DFT results

With r²SCAN, we obtain for CaNi2GeSi [P4/nmm] a K0 of 114 GPa.
With PBEsol, we obtain for Co₃Si [Pmmn, #59] a N(E) within ~0.2 eV of EF of 1.174 states/eV per atom, a spin polarization near the Fermi level of -58.17 %, a largest single-site spin moment (m_max) of 1.119 μ_B and a relative energy E_rel (reference: P63/mmc structure) of -12.90 meV/atom.
Calculations on SrSiV₂O₈ [P3̄m1, #164] with r²SCAN yield an E_f of -2.9 eV/atom.
Calculations on WSe2 [P-6m2] (at 4 GPa) with rev-vdW-DF2 yield a V/N of 21 A^3/atom. When WSe2 (P63/mmc) at ambient pressure is measured, the volume is 20.26 Å³/atom (diffraction).
Calculations on MgNbRuAl [F4̄3m, #216] with N12 yield an average electron effective mass of 0.33 mₑ.
Calculations on beta-BBO (BBO) (-2% uniaxial strain parallel to [0001]) with r²SCAN (remark: without LO-TO splitting) yield a highest-frequency Γ mode without LO–TO splitting of 1551 1/cm.
With PBEsol, we obtain for La4MoSbSe2 [P2/m] a V/N of 29 A^3/atom.
Calculations on Co₂Pt₂NiAl [C2/m, #12] (-3% uniaxial strain parallel to [001]) with r²SCAN (remark: doubtful: the cells may be in different spin or electronic states, so their differences needn't come from the stated change) yield a N(E) within ~0.2 eV of EF of 0.785 states/eV per atom, a spin polarization near the Fermi level of -56.16 % and a largest single-site spin moment (m_max) of 1.864 μ_B.
With PET-MAD-S 1.6 (machine-learned potential), we obtain for Ni₃Te₄ [C2/m, #12] a V/N of 21 A^3/atom.
Calculations on MnPtAu₂ [P4/mmm, #123] with r²SCAN (remark: not the ground state) yield a net magnetization of 1.2 Bohr magnetons per atom.
Calculations on MgHgTe₂ [Pmn2₁, #31] (+1.5% uniaxial strain parallel to [010]) with HSE06 yield a calculated minimum direct band gap of 1.299 eV, a direction-averaged hole mass mh (harmonic mean) of 0.255 mₑ, an elastic strain energy of 0.937 meV/atom and a longitudinal stress in uniaxial tension (+) or compression (−) of 0.580 GPa.
With PBEsol, we obtain for Wadsley–Roth Nb₁₂WO₃₃ (+0.5% equibiaxial strain in (100)) a calculated bandgap energy of 2.0 eV.
With rev-vdW-DF2, we obtain for 3R-MoSe2 [R3m] (+2% uniaxial strain along [0001]) an average electron effective mass of 0.60 mₑ. In the lab, MoSe2 (1H monolayer, P63/mmc) shows an electron mass of 0.8 m_e (monolayer, temperature dependence of Shubnikov-de Haas oscillation amplitude).
With r²SCAN, we obtain for La₂Fe₁₇ [R3̄m, #166] ((0001) in-plane biaxial strain of +2%, no out-of-plane cell relaxation) a N(E) within ~0.4 eV of EF of 0.698 states/eV per atom, a spin polarization near the Fermi level of -58.87 % and a largest single-site spin moment (m_max) of 2.769 μ_B.
With PBEsol, we obtain for KYNb2O6 [I-42m] (on the lattice of KLaNb2O6) a N(E) within ~0.2 eV of EF of 0.387 states/eV per atom.
With r²SCAN, we obtain for Ba₂HfZrF₁₂ [C222, #21] (+0.5% equibiaxial strain in (100)) an elastic strain energy of 0.155 meV/atom and an average in-plane stress (tensile positive) of 0.932 GPa.
Calculations on Cs2HgSe2 [C2/m] (+1.2% biaxial strain in the (001) plane) with SevenNet-l3i5 (machine-learned potential) yield a V/N of 47 A^3/atom. Measurements on unstrained Cs2HgSe2 (Pbam) find a volume of 39.83 Å³/atom (100 K, diffraction).
Calculations on Pb2CdZnSe4 [Pm] (at 2 GPa) with r²SCAN yield a V/N of 29 A^3/atom.
With HSE06, we obtain for NiPtCu6 [P4/mmm] (remark: doubtful: it includes the strain energy of another functional's geometry) an E_f of -0.1 eV/atom.
With evGW0@r²SCAN, we obtain for wolframite-type nickel molybdate ((001) in-plane biaxial strain of -3%, no out-of-plane cell relaxation) a calculated bandgap energy of 2.8 eV. In the lab, unstrained NiMoO4 (P2/c) shows a band gap of 1.7 eV (polycrystal, 295 K, optical reflectance edge).
Calculations on CaCoIn [Pnma, #62] (using the CaRhIn cell parameters) with r²SCAN yield a longitudinal sound velocity vl (polycrystalline) of 4.088 km/s, a vt (polycrystal) of 2.158 km/s and a θD from elastic constants of 257.2 K.
With PBEsol, we obtain for silver antimony telluride [Amm2, #38] a V/N of 27 A^3/atom. In the lab, AgSbTe2 (P4/mmm) shows a volume of 27.91 Å³/atom (293 K, diffraction).
Calculations on Rh₂Cu [P2/m, #10] with PBEsol yield a N(E) within ~0.2 eV of EF of 1.375 states/eV per atom.
Calculations on TaNbCo₂Si₄ [P4̄m2, #115] with LDA yield a calculated bandgap energy of 0.0 eV.
With r²SCAN, we obtain for V₄MnRu [P4/mmm, #123] a calculated bandgap energy of 0.0 eV.
With PBEsol, we obtain for SiN₂ [Pa3̄, #205] (-1.2% equibiaxial strain in (001)) a V/N of 7 A^3/atom.
With HSE06, we obtain for FrLiHgS₂ [I4̄m2, #119] (using the FrLiHgSe₂ cell parameters) an onset energy of strong light absorption (abs. coeff. 10/μm) of 2.978 eV, a reflectance at 589 nm of 18.05 %, a 589 nm refractive index of 2.466, an extinction coefficient k at 589 nm of 0.159, a 193 nm refractive index of 2.235 and an extinction coefficient k at 193 nm of 1.220.
Calculations on LaAlS₃ [R3̄c, #167] with PBEsol yield an E_f of -1.6 eV/atom.
Calculations on Bi₂Pb₂O₇ [Fd3̄m, #227] with LDA (remark: doubtful: it includes the strain energy of another functional's geometry) yield an E_f of -1.3 eV/atom.
With PBEsol, we obtain for copper iron sulfide [I4̄, #82] (+3% uniaxial strain parallel to [001]) a calculated bandgap energy of 0.0 eV. Experimentally, unstrained CuFeS2 (chalcopyrite, I-42d) has a band gap of 0.53 eV.
With PBEsol, we obtain for WRu₆Ti₅ [Cmmm, #65] (using the WRu₆Al₅ cell parameters) a θD from elastic constants of 495.2 K.
Calculations on Hf6GeAs2 [P-62m] (P-62m order with 42% unlike pairs) with PET-MAD-S 1.6 (machine-learned potential) yield a θD from elastic constants of 281.1 K.